First-principles data

With GGA-PBE, we obtain for In4PAs2Sb (Pmm2, orthorhombic) a cell volume per atom of 30.4 Å^3/atom. Calculations on the neutral hafnium vacancy (site 2 of 2) in ordered Hf0.75Zr0.25S2 (C2/m, monoclinic) (24-atom supercell, elemental reference states) with r²SCAN (remark: doubtful: it includes the strain energy of another functional's geometry) yield a formation energy E_f of 9.83 eV. With PW91, we obtain for the (001) surface of rock-salt PbSe (Fm-3m) (9.2 Å film) an E_vac − E_CBM of 3.78 eV. In the lab, PbSe (Fm-3m) shows an electron affinity of 4.2 eV. Calculations on the (0001) surface of BaSr4 (R-3m) (17.2 Å film) with r²SCAN yield a density of states within about 0.2 eV of the Fermi energy of 1.783 states/eV per atom. Calculations on a 2D sheet of TiSSe (R3m, rhombohedral) (1L) with r²SCAN+rVV10 yield an IP of 6.48 eV. With PET-OMat-S (machine-learned potential), we obtain for Ni2PtFe3 (C2/m, monoclinic) an isotropic shear modulus μ (Hill approximation) of 71.65 GPa, an E_VRH of 187.5 GPa, an ω_max(Γ) of the simulation cell of 261.6 cm⁻¹, an enthalpy of mixing ΔH_mix from the R-3m end members NiFe and PtFe of -23.75 meV per atom, a Poisson's ratio (Voigt–Reuss–Hill average) of 0.308 and an isotropic aggregate VP of 4.872 km/s. With GGA-PBEsol, we obtain for PtNiGe2 (P21/m, monoclinic) a formation energy from the elements of -0.45 eV/atom. Calculations on a Cd4As2S(11-20) slab (P3m1, trigonal) (8.9 Å slab) with GGA-PBEsol yield a surface energy of 0.22 J/m^2. Calculations on the neutral rhodium vacancy in RuRhAl2 (P4/mmm, tetragonal) (32-atom supercell, elemental reference states) with r²SCAN (remark: doubtful: it includes the strain energy of another functional's geometry) yield a formation energy E_f of 2.70 eV. With GGA-PBE, we obtain for the neutral calcium vacancy in Ca2Ge (I4/mmm, tetragonal) (biaxially strained by +1.5% in the (001) plane, cell of 24 atoms) a mean outward relaxation of the nearest neighbours around the defect of 0.114 Å and a maximum host-atom displacement of 0.202 Å. Calculations on an arsenic-on-phosphorus substitution in ThCr2Si2-type BaZn2P2 (1 out of 10) with r²SCAN yield a length of lattice vector a of 4.013 Å, a cell parameter along the c axis of 13.32 Å, an average bond length at the dopant site (4 nearest neighbors) of 2.548 Å and a ΔV_atom/V_atom of 0.831 %. With GGA-PBEsol, we obtain for Al3GaP3As (Amm2, orthorhombic) an average nearest-neighbor distance around Al (CN = 4) of 2.388 Å. With LDA, we obtain for a neutral hydrogen interstitial in WMoS2Te2 (P-6m2, hexagonal) (24-atom supercell, elemental reference states) (remark: doubtful: it includes the strain energy of another functional's geometry) a formation energy E_f of -0.07 eV. With r²SCAN, we obtain for AuCuAl4 (Cmme, orthorhombic) a density of states within about 0.4 eV of the Fermi energy of 0.309 states/eV per atom. Calculations on LaNiSi (I41md, tetragonal) with PW91 yield a computed VBM–CBM gap of 0.00 eV. In experiments on LaNiSi (I41md), the band gap is 0 eV (a metal, no gap). With PET-OMAD-S (machine-learned potential), we obtain for MoSiC2 (R3m) (remark: without LO-TO splitting) a highest-frequency Γ mode without LO–TO splitting of 779 cm⁻¹. Calculations on a SnPbSTe(11-20) slab (R3m, rhombohedral) (8.8 Å slab) with HSEsol yield an E_vac − E_CBM of 3.57 eV. With LDA, we obtain for a (0001) film of Ag (about 14 Å thick, with Ni for the outermost Ag) (remark: doubtful) a maximum local spin moment of 0.636 μB. With MACE-MPA-0 (machine-learned potential), we obtain for Mg3SeO6 (R-3) a formation energy from the elements of -2.09 eV/atom. Calculations on PdNiGe2 (Pmc21, orthorhombic) with optB88-vdW yield a density of states within about 0.2 eV of the Fermi energy of 0.314 states/eV per atom. With PET-MAD-S 1.6 (machine-learned potential), we obtain for In4AsN3 (P-43m) an enthalpy of mixing ΔH_mix from the F-43m end members InN and InAs of 168.3 meV per atom. Calculations on a bromine-on-selenium substitution in HfZr2S5Se (P3m1, trigonal) (1 out of 4) with PBE+D3(BJ) yield a substitutional energy of -0.53 eV. With rSCAN, we obtain for a Ga2AlP2As(11-20) slab (P3m1, trigonal) (7.8 Å slab) (remark: doubtful: it includes the strain energy of another functional's geometry) a surface energy of 0.85 J/m^2. With vdW-DF-C09, we obtain for a CoAuAgGa(110) slab (P4mm, tetragonal) (4.1 Å slab) a WF of 4.62 eV. With LDA, we obtain for a hafnium-on-niobium substitution in VTaNbC3 (P3m1, trigonal) (1 out of 4) (remark: doubtful: the cells may differ in a second way, such as a distortion that only some of them made, so their differences needn't come from the stated change) a density of states within about 0.4 eV of the Fermi energy of 0.369 states/eV per atom. Calculations on an In2CS(11-20) slab (P3m1, trigonal) (5.7 Å slab) with GGA-PBEsol yield an IP of 4.76 eV. Calculations on a rutile-type RhO2(001) slab (4.6 Å slab) with GGA-PBE yield a density of states within about 0.2 eV of the Fermi energy of 1.060 states/eV per atom. With GGA-PBEsol, we obtain for a neutral Mo-on-P antisite in NiMoP2 (P63/mmc) (32-atom cell) a density of states within about 0.4 eV of the Fermi energy of 0.373 states/eV per atom. With PET-OMat-S+D3(BJ) (machine-learned potential), we obtain for the neutral nitrogen vacancy (site 6 of 6) in ordered In0.5Ga0.5N (Cm, monoclinic) (36-atom supercell, elemental reference states) a formation energy E_f of 1.66 eV. Calculations on rhombohedral BiAlO3 (R3c) with GGA-PBEsol yield a cell volume per atom of 11.0 Å^3/atom. With GGA-PBEsol, we obtain for K4PbO4 (P-1) a formation energy from the elements of -1.33 eV/atom. With r²SCAN, we obtain for a CaMg2Sb2(0001) slab (P-3m1, trigonal) (14.9 Å slab) an IP of 4.02 eV.